Simulation summary

Formula; Symmetry; Case; Method; Remark; Result; lab value
cubic Al₂PtLi; #225; compare: elements; PBEsol; -; "volume in PBEsol 13.76 Å³ per atom; formation energy in PBEsol -0.829 eV per atom"; volume 13.44 Å³/atom (diffraction)
cubic LuTl₂LiF₆; #225; compare: mixture; PBEsol; -; "volume in PBEsol 15.04 Å³ per atom; formation energy in PBEsol -2.863 eV per atom"; -
monoclinic NaLiN₆; #12; compare: mixture; PBEsol; -; "volume in PBEsol 12.35 Å³ per atom; formation energy in PBEsol -0.164 eV per atom"; -
MgHg2; I4/mmm; compare: mixture; PBEsol; -; "volume in PBEsol 21.11 Å³ per atom; formation energy in PBEsol -0.215 eV per atom"; volume 21.60 Å³/atom (diffraction), formation enthalpy -60.5 kJ/mol, or -0.209 eV/atom (298 K, Knudsen effusion mass spectrometry)
hexagonal ReTa₃S₆; #182; compare: mixture; PBEsol; -; "volume in PBEsol 16.78 Å³ per atom; formation energy in PBEsol -1.032 eV per atom"; -
rhombohedral SmPmN₂; #166; compare: mixture; PBEsol; 4f levels left out; "volume in PBEsol 15.96 Å³ per atom; formation energy in PBEsol -1.555 eV per atom"; -
cubic Au₃La₃Sb₄; #220; compare: mixture; PBEsol; -; "volume in PBEsol 25.57 Å³ per atom; formation energy in PBEsol -0.987 eV per atom"; -
tetragonal SnRu₂Pa₂; #127; compare: mixture; PBEsol; -; "volume in PBEsol 20.08 Å³ per atom; formation energy in PBEsol -0.554 eV per atom"; -
monoclinic Hg₃Tl₂Se₄; #15; compare: mixture; PBEsol; -; "volume in PBEsol 27.13 Å³ per atom; formation energy in PBEsol -0.245 eV per atom"; volume 27.26 Å³/atom (293 K, diffraction)
tetragonal titanium dihydride; -; compare: elements; PBEsol; -; "volume in PBEsol 6.96 Å³ per atom; formation energy in PBEsol -0.595 eV per atom"; volume 7.25 Å³/atom (diffraction), formation enthalpy -144.3 kJ/mol (298.15 K)
C15 CaNi2; Fd-3m; compare: elements; PBEsol; -; "volume in PBEsol 14.70 Å³ per atom; formation energy in PBEsol -0.179 eV per atom; largest moment on an atom in PBEsol 0.00 μB"; -
CaTa2O6; Pmc21; compare: structure; PBEsol; -; "volume in PBEsol 12.84 Å³ per atom; formation energy in PBEsol -3.061 eV per atom"; CaTa2O6 (Pnma): volume 12.41 Å³/atom (diffraction)
monoclinic CdLi₂Cl₄; #11; compare: mixture; PBEsol; -; "volume in PBEsol 22.00 Å³ per atom; formation energy in PBEsol -1.533 eV per atom"; -
KAu3Se2; P-3m1; compare: mixture; PBEsol; -; "volume in PBEsol 26.94 Å³ per atom; formation energy in PBEsol -0.349 eV per atom"; -
kesterite SnZnNa₂S₄; -; compare: mixture; PBEsol; -; "volume in PBEsol 24.18 Å³ per atom; formation energy in PBEsol -0.827 eV per atom"; -
Mn5Si3-type Zr₅Si₃; #193; compare: mixture; PBEsol; -; "volume in PBEsol 18.77 Å³ per atom; formation energy in PBEsol -0.891 eV per atom"; volume 18.71 Å³/atom (diffraction), formation enthalpy -146.7 kcal/mol (298 K)
tetragonal Ir₂Os₂Ni; #139; compare: elements; PBEsol; -; "volume in PBEsol 13.32 Å³ per atom; formation energy in PBEsol 0.047 eV per atom; largest moment on an atom in PBEsol 0.00 μB"; -
Co3O4; Cmmm; compare: structure; PBEsol; -; "volume in PBEsol 9.08 Å³ per atom; formation energy in PBEsol -1.028 eV per atom; largest moment on an atom in PBEsol 2.01 μB"; Co3O4 (Fd-3m): volume 9.43 Å³/atom (296 K, diffraction), formation enthalpy -891 kJ/mol
tetragonal Fe₂YB₂; #139; compare: mixture; PBEsol; -; "volume in PBEsol 11.85 Å³ per atom; formation energy in PBEsol -0.489 eV per atom; largest moment on an atom in PBEsol 0.63 μB"; -
AuCu3-type Pt₃Y; -; compare: elements; PBEsol; -; "volume in PBEsol 16.76 Å³ per atom; formation energy in PBEsol -0.991 eV per atom"; volume 16.84 Å³/atom (diffraction), formation enthalpy -348 kJ/mol, or -0.901 eV per atom (give or take 0.021, by direct synthesis calorimetry)
RbLuHfO4; Pmc21; compare: mixture; PBEsol; -; "volume in PBEsol 14.10 Å³ per atom; formation energy in PBEsol -3.113 eV per atom"; -